PET-OMAD-S (machine-learned potential) run on hcp In finished: atomic volume = 25.7 Å3/atom [measured: In (I4/mmm): volume 25.49 Å³/atom (diffraction)]
r²SCAN+rVV10 run on Sn2SSe3 (space group Pmn21) finished: unit-cell parameter a = 3.789 angstrom, unit-cell edge length b = 6.555 angstrom, lattice parameter c = 12.38 angstrom, mass density = 5.468 g/cm³, avg. NN distance r_NN = 2.653 angstrom
PBEsol run on In2BiS (space group R-3m, rhombohedral) (remark: doubtful) finished: average band velocity magnitude at E_F = 7.445 10⁵ m/s
MS0 run on Zr5Ru4Co (space group P4/mmm, tetragonal), at 3 gigapascals (remark: doubtful) finished: density of states N(E) averaged over approximately E_F ± 0.2 eV = 0.389 states/eV per atom